We ran HSE on K2CuAuCl6 in P21/c and found that its theoretical bandgap is 0.52 eV.

We ran r²SCAN on SrTc2O6 in P-31m and found that its atomic volume is 13.9 Å^3/atom.

When Mn3Al2Si4 in C222 (no spin) is calculated with r²SCAN, the E_form is -0.17 eV/atom.

We ran GLLB-SC on LiBeN in P2_1/c and found that its theoretical offset of the lowest direct bandgap above the fundamental bandgap with the GLLB-SC functional is 0.15 eV.

We ran r²SCAN on thallium indium disulfide in R-3m and found that its atomic volume is 24.2 Å^3/atom. Measurements on TlInS2 (P63/mmc) find a volume of 23.43 Å³/atom (diffraction).

When aluminum hydroxide in R3c is calculated with r2SCAN+rVV10, the theoretical density is 2.74 g cm⁻³, the decomposition energy ΔE_d (compound minus competing phases) is 26 meV/atom and the cohesive energy per atom is 4.66 eV/atom. When Al(OH)3 (P21/c) is measured, the cohesive energy is 716.42 kcal/mol, or 4.4381 eV per atom (enthalpy of atomisation at 298.15 K). When Al(OH)3 (gibbsite, γ, P21/c) is measured, the density is 2420 kg/m³ (293 K).

When NaNiVF6 in R3 is calculated with r2SCAN+U, the net spin moment is 0.00 μB per atom.

We ran HSE on defect chalcopyrite zinc thiogallate and found that its theoretical E_g^dir is 3.55 eV.

When Tl6PtI4 in Im-3m is calculated with r2SCAN+rVV10, the theoretical density is 7.25 g cm⁻³ and the cohesive energy per atom is 2.79 eV/atom.

When SrHgTi2O6 in Immm is calculated with GGA-PBE, the K_0 is 174 GPa.

We ran r2SCAN+U on KNiAsO4 in R-3 and found that its E_form is -1.68 eV/atom.

When AgIrF6 in R-3 is calculated with r2SCAN+rVV10, the theoretical density is 6.31 g cm⁻³, the cohesive energy per atom is 3.62 eV/atom and the density of states at the Fermi energy is 0.414 per eV per atom.

We ran r2SCAN+D4 on ZrTa2Te6 in P-31m and found that its decomposition energy ΔE_d (compound minus competing phases) is 43 meV/atom and its density of states at the Fermi energy is 0.57 per eV per atom.

When Ac4Pd5Bi in Immm is calculated with r²SCAN, the atomic volume is 27.1 Å^3/atom.

We ran r²SCAN on Mo4Ir15P in R-3m and found that its theoretical density is 19.14 g cm⁻³, its decomposition energy ΔE_d (compound minus competing phases) is 149 meV/atom, its cohesive energy per atom is 6.85 eV/atom and its density of states at the Fermi energy is 0.61 per eV per atom.

When As4OS3·H2O in P1 is calculated with r2SCAN+rVV10, the atomic volume is 19.6 Å^3/atom.

We ran r2SCAN+rVV10 on K2BaP6 in P6/mmm and found that its atomic volume is 29.0 Å^3/atom.

We ran r²SCAN on Be3SiB2 in P-4m2 and found that its theoretical bandgap is 0.14 eV.

We ran HSE on Tl3PbNbO5 in Cm and found that its theoretical bandgap is 2.25 eV.

We ran r2SCAN+rVV10 on Hg3ReO6 in P-1 and found that its atomic volume is 17.4 Å^3/atom.

When Mn2PtAl2 in C2/m is calculated with r2SCAN+rVV10, the E_form is -0.54 eV/atom.

When Al(OH)2F·2H2O in Imm2 is calculated with r2SCAN+rVV10, the theoretical density is 2.15 g cm⁻³, the decomposition energy ΔE_d (compound minus competing phases) is 15 meV/atom and the cohesive energy per atom is 4.21 eV/atom.

We ran r2SCAN0 on LaAlF6 in Fm-3m and found that its E_form is -4.24 eV/atom.

When LiTl2IrF6 in P-3m1 is calculated with r²SCAN, the E_form is -2.05 eV/atom.